- BaPdMnGa (R3m): TPSS magnetic moment 0.94 μ_B/atom
- LaIr2Ga2 (P4/nmm): LDA (remark: doubtful: it includes the strain energy of another functional's geometry) E_f -0.73 eV per atom
- C34H44 (P-1, #2), at 0.5 GPa: r2SCAN+D3(BJ) (remark: doubtful: the cell isn't fully relaxed) volume per atom 7.8 Å³ per atom [observed: C34H44 (P-1) at ambient pressure: volume 8.63 Å³/atom (223 K, diffraction)]
- ZrTaSnS6 (Cm, #8), (001) plane strained biaxially by +0.5%: HSE06+D3(BJ) average DOS within approximately ±0.2 eV of the Fermi level 0.166 states/eV per atom